Ca4RhGa3 (Pmm2); MVS; density of states N(E) averaged over approximately EF ± 0.2 eV 0.524 states/eV per atom
Sn5Se5S (Cm); PET-OMAD-S (machine-learned potential); Hill shear modulus 15.37 GPa; Hill-averaged Young's modulus 40.73 GPa; ν_VRH 0.325; longitudinal wave velocity of the polycrystalline aggregate 3.173 km s⁻¹; polycrystalline transverse sound velocity 1.616 km s⁻¹; Debye temperature derived from elastic moduli 181.6 K
NaLiSc2S4 (P3m1), under biaxial strain of -4.5% in the (0001) plane; DFT-HSE06; calculated VBM–CBM gap 2.04 eV
FeIr3 (I4/mmm); r²SCAN+rVV10; density of states N(E) averaged over approximately EF ± 0.2 eV 0.664 states/eV per atom; average Fermi velocity 4.459 10⁵ m/s; spin polarisation near the Fermi level 3.61 %; maximum atom-resolved spin moment 3.200 μB
Cu2CdPbSeS3 (P1); DFT (LDA); density of states N(E) averaged over approximately EF ± 0.2 eV 0.329 states/eV per atom
FeCo2B (Pnma); DFT-r2SCAN; net spin moment 1.35 μB per atom
MgHg2WN4 (I-42m); PET-MAD-S 1.6 (machine-learned potential); second-order elastic constant C44 34.54 GPa; ν_VRH 0.351; longitudinal wave velocity of the polycrystalline aggregate 4.110 km s⁻¹; polycrystalline transverse sound velocity 1.966 km s⁻¹; Debye temperature derived from elastic moduli 266.9 K
Fe3Ni2 (P4/mmm); DFT-r2SCAN; net spin moment 1.96 μB per atom [experimental value: Fe0.6Ni0.4 (alloy, Fm-3m): saturation moment per atom 1.78 μB (magnetisation)]
pyrite-type platinum dinitride, under biaxial strain of -1.6% in the (001) plane; TASK; calculated direct gap Eg,dir 2.145 eV
Co5Pt4Ni (P3m1); EAM (force field); bulk elastic modulus 210 GPa
CdSrCrSnO6 (F-43m); r²SCAN+SOC; net spin moment 0.20 μB per atom
VCl3 (vanadium trichloride), sheet; r²SCAN+rVV10; maximum atom-resolved spin moment 1.857 μB
In4GaSb2As3 (Cm), +1% (100) biaxial strain, out-of-plane dimension fixed; DFT-r2SCAN; strain energy Es 2.237 meV/atom; average in-plane stress (tensile positive) 1.218 GPa
WCo2Ni (P4/mmm); DFT (LDA); enthalpy of formation -0.13 eV per atom
BaPtP6 (C2/m); DFT (LDA) (remark: doubtful: the gap is so narrow that the bands may be crossed or inverted); calculated VBM–CBM gap 0.07 eV
H2Mn2O3 (P-3m1); DFT (LDA) (remark: not the ground state); atomic volume 8.3 Å3/atom
Pb3SiO5 (I4/mcm), at the lattice parameters of Ba3SiO5; DFT-HSE06; calculated direct gap Eg,dir 2.831 eV
RuAu3Al4 (P4/mmm); LDA (VWN); calculated VBM–CBM gap 0.00 eV
In2GeO (I-42d); SevenNet-l3i5 (machine-learned potential); lowest optical phonon frequency at Γ (imaginary shown as negative) 50.75 cm⁻¹
hexagonal Laves phase Mn2Co3Ge (P63/mmc); DFT-HSE06; density of states N(E) averaged over approximately EF ± 0.4 eV 0.316 states/eV per atom; spin polarisation near the Fermi level -14.55 %; maximum atom-resolved spin moment 4.185 μB
CsCl-type lead monoselenide; DFT (LDA); atomic volume 24.7 Å3/atom [experimental value: PbSe (Fm-3m): volume 28.45 Å³/atom (120 K, diffraction)]
NiPt2Cu3 (Pmmm); LDA (VWN); density of states N(E) averaged over approximately EF ± 0.2 eV 0.905 states/eV per atom; spin polarisation near the Fermi level -25.77 %; maximum atom-resolved spin moment 0.516 μB
CTe2 (carbon ditelluride) (R-3m); HSE06+D3; second-order elastic constant C44 0.51 GPa
Ag2AuCu5 (Amm2), at p = 10 GPa; DFT-r2SCAN; longest Cu–neighbour distance in the first coordination sphere 2.706 Å; volume change -5.786 %